[r2SCAN] NaSr2Ni3 (P63/mmc): maximum local magnetic moment = 0.46 μ_B, magnetization = 0.00 T, absolute spin polarisation at the Fermi level = 0.0 %, lowest energy among non-FM spin configurations, referenced to FM = 0.0 meV per magnetic atom
[an optimally tuned hybrid with spin-orbit coupling] MgZn2AlN3 (P2/m): calculated Eg = 1.72 eV
[r2SCAN] Cu₂SeO₄ (I4̄2d, #122), spin-unpolarized: calculated Eg = 1.78 eV; vs experiment: Cu2SeO4 (P213): optical gap = 2.5 eV (roughly, the onset of charge-transfer excitations, at 15 K, by spectroscopic ellipsometry, on a single crystal)
[r2SCAN] BePtHf (Pnma, #62): E_f = -0.92 eV per atom